Calculated properties

Q: What does PET-OMat-S (machine-learned potential) give for CdFe2SiO6 (P-3m1, no. 164)?
A: The average volume per atom is 11.4 Å³/atom.

Experimentally, unstrained BaTiO3 (Pm-3m) has a volume of 12.89 Å³/atom (diffraction).
Task: estimate the WC result for cubic BaTiO3 (Pm-3m, no. 221) (biaxial ε∥ = -1%, (001) plane).
Answer: average volume per atom 12.5 Å³/atom

Q: What does MACE-MPA-0 (machine-learned potential) give for GeC5Si2 (Cm, no. 8) (+1% strain applied along the [100] axis)?
A: The average volume per atom is 9.8 Å³/atom.

Q: What does DFT (LDA) give for VPtSi (F-43m) (at 16 GPa)?
A: The average volume per atom is 14.6 Å³/atom.

Q: What does DFT-PBE give for SnSiC2 (P-4m2)?
A: The average volume per atom is 13.2 Å³/atom.

Task: estimate the rev-vdW-DF2 result for PbSnAs2 (R3m).
Answer: average volume per atom 34.1 Å³/atom

Task: estimate the DFT-PBEsol result for Ga4Al3PAs6 (R3m, no. 160) (at a pressure of 3 GPa).
Answer: average volume per atom 21.6 Å³/atom

Q: What does PET-OMat-S (machine-learned potential) give for LaNi2Ge2 (I4/mmm) (at 8 GPa)?
A: The average volume per atom is 16.4 Å³/atom.

Task: estimate the DFT (LDA) result for SrFe2ZrO6 (P4/mmm, no. 123) (at a pressure of 6 GPa).
Answer: average volume per atom 9.6 Å³/atom

Q: What does rev-vdW-DF2 give for WReS2Se2 (P3m1, no. 156)?
A: The average volume per atom is 19.0 Å³/atom.

Task: estimate the DFT-r2SCAN result for ordered Mg0.75Cd0.25O (Pm-3m, no. 221) (biaxial ε∥ = -1%, (001) plane).
Answer: average volume per atom 10.5 Å³/atom

Experiment gives unstrained NiGe (Pnma) a volume of 13.40 Å³/atom (diffraction).
Task: estimate the DFT-PBE result for MnP-type NiGe (biaxial ε∥ = -0.75%, (001) plane).
Answer: average volume per atom 13.6 Å³/atom

Q: What does rigid-ion Morse (force field) give for ZrGe3O8 (Cmmm)?
A: The average volume per atom is 10.2 Å³/atom.

Q: What does DFT-PBE give for Hf3N2O3 (Cmcm, no. 63)?
A: The average volume per atom is 14.1 Å³/atom.

In experiments on unstrained Rb2PdI6 (Fm-3m), the volume is 38.87 Å³/atom (diffraction).
Task: estimate the PET-OMat-S (machine-learned potential) result for Rb2PdI6 (Fm-3m, no. 225) (+3% strain applied along the [111] axis).
Answer: average volume per atom 42.3 Å³/atom

In experiments on unstrained HfO2 (Pbca), the volume is 11.04 Å³/atom (diffraction).
Task: estimate the SevenNet-0 (machine-learned potential) result for HfO2 (Pbca) (+1.6% biaxial strain in the (001) plane).
Answer: average volume per atom 11.9 Å³/atom